Task: estimate the TPSS result for hexagonal Zr2CTe (P6_3/mmc, No. 194).
Answer: density of states within about 0.2 eV of the Fermi energy 0.242 states/eV per atom

Q: What does PBEsol give for V2Si3C5 (P3m1)?
A: The density of states within about 0.2 eV of the Fermi energy is 0.434 states/eV per atom.

Task: estimate the r²SCAN+rVV10 result for tetragonal TiSiC2 (P-4m2, No. 115).
Answer: harmonic average of the effective mass of holes over crystal directions 1.224 mₑ, shear modulus (VRH average) 69.98 GPa, VRH-averaged elastic modulus E 187.5 GPa, C11 378.6 GPa and C12 64.46 GPa

Q: What does r2SCAN give for Sn4S5SeTe2 (Cm) (+4.5% biaxial strain in the (010) plane) (remark: doubtful: the average over energy may be far from the value at the Fermi level itself, and can even change the other way)?
A: The density of states within about 0.4 eV of the Fermi energy is 0.147 states/eV per atom.

Q: What does LDA give for monoclinic barium tin arsenide Ba3Sn2As4 (P2_1/c, No. 14) (+3.6% strain applied along the [001] axis)?
A: The cell volume per atom is 32.0 Å^3/atom.
Measurements on unstrained Ba3Sn2As4 (P21/c) find a volume of 32.65 Å³/atom (diffraction).

Task: estimate the PET-OMat-S (machine-learned potential) result for rhombohedral PbSnSSe (R3m, No. 160) (under +6.75% shear between [1-100] and [0001]).
Answer: elastic strain energy 13.09 meV per atom and shearing stress 2.354 GPa

Q: What does r2SCAN give for orthorhombic ordered In0.25Ga0.75As (Amm2, No. 38) ((001) biaxial strain, ε = +3%) (remark: doubtful: the gap is so narrow that the bands may be crossed or inverted)?
A: The theoretical band gap is 0.10 eV.
Measurements on In0.25Ga0.75As (alloy, F-43m) find a band gap of 1.18 eV (film, strained on GaAs, optical measurement).

Q: What does MS2 give for hexagonal Cr2CO (P-6m2, No. 187) (remark: doubtful)?
A: The density of states within about 0.2 eV of the Fermi energy is 0.750 states/eV per atom and the mean Fermi speed is 3.602 10⁵ m/s.

Q: What does r2SCAN give for Ni2In-type Cu2In (at 2.5 GPa)?
A: The cell volume per atom is 14.6 Å^3/atom.

Task: estimate the PBE result for orthorhombic zirconium niobium titanium silicide Zr3NbTi4Si8 (Pmm2, No. 25) ((010) biaxial strain, ε = +1.6%).
Answer: a 3.799 angstrom, unit-cell parameter b 7.520 angstrom, cell parameter along the c axis 9.154 angstrom, density 4.971 g/cm3, average nearest-neighbor distance 2.645 angstrom and shortest Ti–X distance (X in the first shell) 2.594 angstrom

Task: estimate the PBEsol result for TiHI (P63/mmc).
Answer: net magnetic moment μ 0.67 μ_B/atom

Task: estimate the MACE-MPA-0 (machine-learned potential) result for tetragonal sodium lanthanum zirconium oxide NaLaZr2O6 (P4/mmm, No. 123).
Answer: K_0 166 GPa

Q: What does PBE give for MgCu3O4 (P-43m) (at 4 GPa) (remark: doubtful)?
A: The density of states within about 0.2 eV of the Fermi energy is 0.813 states/eV per atom and the spin polarisation in the vicinity of the Fermi level is -38.55 %.

Q: What does LAK give for monoclinic lead titanium tin oxide Pb3Ti2SnO9 (Pm, No. 6) ((001) biaxial strain, ε = +0.75%)?
A: The theoretical band gap is 2.64 eV.

Task: estimate the HSEsol result for cubic potassium lanthanum hafnium oxide KLaHf2O6 (Fm-3m, No. 225).
Answer: theoretical band gap 4.55 eV

Q: What does LDA give for rhombohedral lithium tantalum niobium oxide Li2TaNbO6 (R3, No. 146) ((0001) biaxial strain, ε = +0.8%)?
A: The cell volume per atom is 10.3 Å^3/atom.

Q: What does PBEsol give for NbW2ReS8 (Pmm2) (remark: doubtful: it includes the strain energy of another functional's geometry)?
A: The formation energy per atom is -1.02 eV per atom.

Task: estimate the PBEsol result for cubic potassium tungsten oxide K3W4O12 (Im-3m, No. 229) (at 8 GPa).
Answer: density of states within about 0.4 eV of the Fermi energy 0.166 states/eV per atom

Q: What does HSE06@PBE give for aluminum nitride?
A: The theoretical band gap is 5.60 eV.
When it is measured, the band gap is 6.28 eV (hexagonal, 0 K).

Task: estimate the PBE result for cubic ordered Sn0.25Si0.75C (P-43m, No. 215).
Answer: K_0 187 GPa

Q: What does optB88-vdW give for Zn3TlPAs2 (P-6m2) (+1% biaxial strain in the (0001) plane, other dimensions held)?
A: The density of states within about 0.2 eV of the Fermi energy is 0.555 states/eV per atom, the elastic strain energy is 2.106 meV per atom and the mean in-plane stress (negative in compression) is 1.143 GPa.

Q: What does LAK give for monoclinic iridium platinum nickel silicide IrPtNi2Si4 (Pm, No. 6)?
A: The density of states within about 0.2 eV of the Fermi energy is 0.258 states/eV per atom.

Task: estimate the PBE result for tetragonal germanium disulfide (P4_2/mnm, No. 136) (remark: doubtful: it includes the strain energy of another functional's geometry).
Answer: formation energy per atom 0.01 eV per atom
Measurements on GeS2 (P21/c) find a formation enthalpy of -125 kJ/mol (at 298 K, by fluorine bomb calorimetry).

Task: estimate the MACE-MPA-0 (machine-learned potential) result for monoclinic ruthenium cobalt boride RuCoB2 (P2_1/m, No. 11).
Answer: formation energy per atom -0.24 eV per atom

Task: estimate the PBEsol result for InGaAlAs3 (P3m1) (remark: doubtful: the gap is so narrow that the bands may be crossed or inverted).
Answer: theoretical band gap 0.11 eV

Q: What does AM05 give for monoclinic ordered Hf0.5Zr0.5O2 (Pc, No. 7) (-1% strain applied along the [010] axis)?
A: The elastic strain energy is 1.133 meV per atom and the σ_uniaxial (tensile > 0) is -3.042 GPa.

Task: estimate the r2SCAN result for Chevrel-phase BaMo6S8 ((0001) biaxial strain, ε = -0.5%).
Answer: density of states within about 0.4 eV of the Fermi energy 0.463 states/eV per atom, elastic strain energy 0.354 meV per atom and mean in-plane stress (negative in compression) -0.606 GPa

Task: estimate the mBJ result for Li4GeCO6 (C2).
Answer: harmonic average of the effective mass of holes over crystal directions 2.708 mₑ

Task: estimate the PBE result for monoclinic BaNaAgSnSe4 (C2, No. 5) (remark: doubtful).
Answer: one-third of the trace of the high-frequency dielectric tensor 6.819 and direction-averaged n(0) 2.611

Q: What does PBEsol give for SnSi3 (P-4m2)?
A: The cell volume per atom is 23.2 Å^3/atom.

Q: What does GFN1-xTB (tight binding) give for orthorhombic niobium tungsten molybdenum selenide NbW2MoSe8 (Pmm2, No. 25) (+1% strain applied along the [001] axis)?
A: The cell volume per atom is 18.8 Å^3/atom.

Q: What does PBE give for a 2D slab of Zn2NBr (both in-plane lattice constants changed by -1%)?
A: The theoretical E_g (direct) is 0.590 eV.